Zn2TiO4 (P4122), neutral Zn-on-Ti antisite, 28-atom cell, from the pure elements
functional: PET-OMat-S (machine-learned potential)
ΔEf: 7.91 eV

Ga3P2As (I-4m2), neutral vacancy on the Ga sublattice (next to 4 P), simulation box of 30 atoms
functional: DFT-LDA
mean radial displacement of the defect's first coordination shell (positive outward): -0.200 Å
maximum host-atom displacement Δr_max: 0.201 Å

Ta2O5 (010) (Cmmm), 13.0 Å thick layer
functional: SCAN
ionization energy: 5.90 eV

ZrTiN2 (110) (P4/mmm), 6.6 Å thick layer
functional: optB88-vdW
remark: doubtful: it includes the strain energy of another functional's geometry
surface energy per unit area: 1.59 J/m2

Sn2GeSi (11-20) (P3m1), H-capped slab of thickness 4.3 Å
functional: GGA-PBE
nucleus-to-nucleus film thickness excluding hydrogen atoms: 2.303 Å
minimum interatomic distance excluding H atoms: 2.415 Å

AlSc2N3 (P21/m), neutral vacancy on the Sc sublattice (site 1 of 2), simulation box of 24 atoms
functional: r²SCAN
mean radial displacement of the defect's first coordination shell (positive outward): 0.087 Å
maximum host-atom displacement Δr_max: 0.182 Å

Ag8SO3 (F-43m)
functional: DFT-LDA
formation energy: -0.03 eV per atom

AlGaInPAs2 (Cc)
functional: PET-MAD-S 1.6 (machine-learned potential)
Hill-averaged shear modulus GH: 37.34 GPa
Hill-averaged Young's modulus: 94.17 GPa
highest Γ-point phonon frequency of the simulation cell: 392.1 cm-1
mixing enthalpy with respect to Cm In2AlPAs2 and Cm Ga2AlPAs2: 4.669 meV per atom

Sn (Ia-3)
functional: GGA-PBEsol
V/N: 31.2 Å³ per atom
experimental value: Sn (I41/amd): volume 27.06 Å³/atom (298 K, diffraction)

Cu2AgNi (P-3m1)
functional: EAM (force field)
remark: without LO-TO splitting
highest phonon wavenumber at q = 0 (without LO–TO splitting): 263 cm-1

AlNiRuTi (110) (P4mm), 4.3 Å thick layer
functional: PET-OMat-S (machine-learned potential)
surface energy per unit area: 1.87 J/m2

GaAl3PAs3 (R3m), (11-20) surface, 8.0 Å film
functional: GGA-PBE
surface energy per unit area: 0.69 J/m2

Ti4ZrHf2N7 (I4mm)
functional: GGA-PBEsol
average DOS within approximately ±0.4 eV of the Fermi level: 0.381 states/eV per atom

Al5W (10-10) (P6322), 4.2 Å thick layer
functional: r²SCAN
remark: doubtful: it includes the strain energy of another functional's geometry
surface energy per unit area: 2.12 J/m2

CuAu-I-type MnNi (110), 12.3 Å thick layer
functional: MACE-MPA-0 (machine-learned potential)
surface energy per unit area: 1.70 J/m2

FeNi (11-20) (P-6m2), 3.7 Å thick layer
functional: RPBE
average DOS within approximately ±0.2 eV of the Fermi level: 1.235 states/eV per atom
near-EF spin polarization: -76.30 %
highest spin magnetic moment among all atomic sites: 3.120 μ_B

ReNbSi (10-10) (P-62m), 5.9 Å thick layer
functional: GGA-PBE
surface energy per unit area: 2.70 J/m2

CoScLiH5 (P4/nmm), neutral vacancy on the H sublattice (3-fold site), simulation box of 32 atoms
functional: GGA-PBE
remark: doubtful: the moment doesn't fit the electron count, so bands are partly filled on this k-mesh
calculated E_gap (HOMO-LUMO): 0.000 eV
calculated widest gap in the density of states around EF: 0.269 eV

TaNb2CN2 (Immm), (001) surface, 14.0 Å film
functional: DFT-LDA
surface energy per unit area: 2.22 J/m2

MoTaO4 (001) (P21/c), 9.9 Å thick layer
functional: GGA-PBEsol
remark: doubtful: the cells may differ in a second way, such as a distortion that only some of them made, so their differences needn't come from the stated change
average DOS within approximately ±0.2 eV of the Fermi level: 0.207 states/eV per atom

In2O3 (100) (C2/m), 17.4 Å thick layer
functional: r2SCAN+D3(BJ)
ionization energy: 6.53 eV
experimental value: In2O3 (Ia-3): ionisation energy 8.15 eV

t-ZrO2, Nb incorporated on the Zr sublattice, substituted fraction x = 1/8
functional: GGA-PBE
remark: doubtful: it includes the strain energy of another functional's geometry
substitution energy E_sub: 3.32 eV

WZ AlAs (10-10), 7.0 Å thick layer
functional: revPBE
ionization energy: 5.20 eV
experimental value: AlAs (F-43m): ionisation energy 6 eV

ZnHgSSe (11-20) (P3m1), 8.1 Å thick layer
functional: WC
remark: doubtful: it includes the strain energy of another functional's geometry
surface energy per unit area: 0.25 J/m2